Calculated properties

Formula  Symmetry  experiment  Theory  αV/3 at room temperature (r2SCAN, full QHA) [10⁻⁶/K]  Degree of cancellation of the positive thermal expansivity contribution by negative-γ phonon modes at room temperature (r2SCAN meta-GGA) [%]
monoclinic bismuth trioxide  -  linear thermal expansion coefficient = 11 10⁻⁶/K (powder, 295 to 1003 K, high-temperature X-ray diffraction)  DFT (r2SCAN)  10.4  5
Al2Ge2O7  P-1, No. 2  -  DFT (r2SCAN)  5.8  0.00
ScTiN2  R-3m  -  DFT (r2SCAN)  7.6  0.00
LuZn11  Pm-3m, No. 221  -  DFT (r2SCAN)  19.9  1